DFT results

crystal, symmetry, case, measured, method, remark, result
monoclinic ordered Sn0.4375Ge0.375Si0.1875, Pm, -, -, r²SCAN+rVV10, -, cell volume per atom 26.9 Å3/atom
trigonal S10Sn3Ti2, P-3m1, -, -, MACE-MPA-0+D3(BJ) (machine-learned potential), -, bulk modulus K 47 GPa
NbMo2, P4/nmm, -, -, PBEsol, -, basal-plane ρλ 7.134 10⁻¹⁶ Ω m²; ρλ along the c-axis 8.659 10⁻¹⁶ Ω m²; ν (Hill average) 0.321; longitudinal sound speed in the polycrystalline material 6.187 km s⁻¹; polycrystalline shear wave velocity 3.176 km s⁻¹; Debye characteristic temperature from elastic data 420.2 K
tetragonal Al2GaP3, I-4m2, at 0.5 GPa, -, PET-OMat-S (machine-learned potential), -, cell volume per atom 20.8 Å3/atom
CrGa, P213, -, CrGa (R-3m): volume 13.78 Å³/atom (diffraction), HSE06, not the ground state; doubtful, cell volume per atom 13.1 Å3/atom
trigonal ordered PbGe0.5Sn0.5, P3m1, -, -, r²SCAN-L, -, DOS near EF (about ±0.2 eV) 0.180 states/eV per atom
tetragonal CrCuGa2Rh4, P4/mmm, at 7.5 GPa, -, r2SCAN, -, volumetric change -3.193 %
hexagonal LiPSr, P-6m2, -2.4% biaxial strain in the (11-20) plane, -, SG4, -, cell volume per atom 21.0 Å3/atom
Sr2MgSb2, Cmc21, -1.6% uniaxial strain along [001], -, HSE06, -, wavenumber of the lowest-lying optical phonon at the Brillouin zone centre (negative if imaginary) 60.88 1/cm
cubic Cl6Cs2GaNa, Fm-3m, -, -, HSE06, doubtful: it includes the strain energy of another functional's geometry, enthalpy of formation -1.74 eV atom⁻¹
monoclinic BrCa4ClH6, C2/m, +0.75% biaxial strain in the (010) plane, -, PBEsol, -, elastic strain energy 0.443 meV atom⁻¹; ⟨σ∥⟩ (tension positive) 0.666 GPa
tetragonal Nb2Tl, I4/mmm, -, -, r2SCAN, without LO-TO splitting, highest optical phonon frequency at Γ 197 1/cm